Computed values

phonons alone in PBEsol, with the spins held in order, at 300 K run on Fe13Ga3 in No. 38 finished: electron MFP for e-ph scattering ℓ_e-ph(300 K) = 8.3 nm, intrinsic (phonon-limited) resistivity ρ at 300 K = 27.44 micro-ohm cm
phonons alone in PBEsol, with the spins held in order, at 300 K run on FeCo2Ge2 in No. 51 finished: electron MFP for e-ph scattering ℓ_e-ph(300 K) = 5.2 nm, intrinsic (phonon-limited) resistivity ρ at 300 K = 29.85 micro-ohm cm
phonons alone in PBEsol, with the spins held in order, at 300 K run on Co7Pt6 in No. 166 finished: electron MFP for e-ph scattering ℓ_e-ph(300 K) = 29.2 nm, intrinsic (phonon-limited) resistivity ρ at 300 K = 9.05 micro-ohm cm
phonons alone in PBEsol, with the spins held in order, at 300 K run on cubic BaFeO3 in Pm-3m finished: electron MFP for e-ph scattering ℓ_e-ph(300 K) = 2.2 nm, intrinsic (phonon-limited) resistivity ρ at 300 K = 84.36 micro-ohm cm
phonons alone in PBEsol, with the spins held in order, at 300 K run on Fe5Sn in No. 164 finished: electron MFP for e-ph scattering ℓ_e-ph(300 K) = 11.8 nm, intrinsic (phonon-limited) resistivity ρ at 300 K = 12.25 micro-ohm cm
phonons alone in PBEsol, with the spins held in order, at 300 K run on Co3Ni7 in No. 12 finished: electron MFP for e-ph scattering ℓ_e-ph(300 K) = 72.2 nm, intrinsic (phonon-limited) resistivity ρ at 300 K = 1.95 micro-ohm cm [experimental value: Co3Ni7 (Fm-3m): resistivity 26 μΩ cm (298 K)]
phonons alone in PBEsol, with the spins held in order, at 300 K run on Sr2YIrO6 in No. 14 finished: electron MFP for e-ph scattering ℓ_e-ph(300 K) = 5.0 nm, intrinsic (phonon-limited) resistivity ρ at 300 K = 80.58 micro-ohm cm
phonons alone in PBEsol, with the spins held in order, at 300 K run on Mn3Co4Ge in No. 139 finished: electron MFP for e-ph scattering ℓ_e-ph(300 K) = 6.9 nm, intrinsic (phonon-limited) resistivity ρ at 300 K = 45.10 micro-ohm cm
phonons alone in PBEsol, with the spins held in order, at 300 K run on monoclinic Cr3Te4 (remark: relaxed again to a volume 8% smaller than its try's) finished: electron MFP for e-ph scattering ℓ_e-ph(300 K) = 6.4 nm, intrinsic (phonon-limited) resistivity ρ at 300 K = 54.81 micro-ohm cm [experimental value: resistivity 1000 μΩ cm (300 K)]
phonons alone in PBEsol, with the spins held in order, at 300 K run on Fe6Co in No. 166 finished: electron MFP for e-ph scattering ℓ_e-ph(300 K) = 13.9 nm, intrinsic (phonon-limited) resistivity ρ at 300 K = 7.06 micro-ohm cm